According to r²SCAN, Mn3FeGe3 [P-6c2] has a volume of 15 Å³/atom.

According to r²SCAN, the strontium zirconium niobium nitride SrZr2NbN5 [P63/mmc, no. 194] has a volume of 14 Å³/atom.

According to r²SCAN, the vanadium tungsten nitride VWN3 [P21/c, no. 14] has a volume of 10 Å³/atom.

According to r²SCAN, the chromium hafnium nitride CrHf3N3 [P4/mmm, no. 123] has a volume of 12 Å³/atom.

At the r2SCAN+rVV10 level, the iridium oxide IrO3 [R-3c, no. 167] shows a volume of 10 Å³/atom.

At the r²SCAN level, the scandium iron silicide Sc2Fe3Si3 [P4/nmm, no. 129] shows a volume of 15 Å³/atom.

At the r²SCAN level, HfO [C2/m] (no spin) shows a volume of 14 Å³/atom.

At the r2SCAN+rVV10 level, the lanthanum magnesium gallium telluride LaMgGaTe4 [I-4, no. 82] shows a volume of 32 Å³/atom.

According to r²SCAN, cubic Laves phase LaRu2 has a volume of 19 Å³/atom. In experiments on it, the volume is 19.05 Å³/atom (diffraction).

According to r2SCAN+U, MgFeSb4O12 [Cmmm] has a volume of 11 Å³/atom.

At the r2SCAN+rVV10 level, Bi4O5S [P2/c] shows a volume of 17 Å³/atom.

At the r²SCAN level, the molybdenum oxide MoO [C2/m, no. 12] shows a volume of 12 Å³/atom.

At the PBEsol level, the chromium manganese aluminum boride CrMn3Al2B4 [Pmm2, no. 25] shows a volume of 9 Å³/atom.

According to r²SCAN, the aluminum boride AlB8 [Pm, no. 6] has a volume of 8 Å³/atom.

At the r2SCAN+rVV10 level, SSi [Cmcm, no. 63] shows a volume of 22 Å³/atom.

According to r²SCAN, AgF6NaSi [P21/c, no. 14] has a volume of 12 Å³/atom.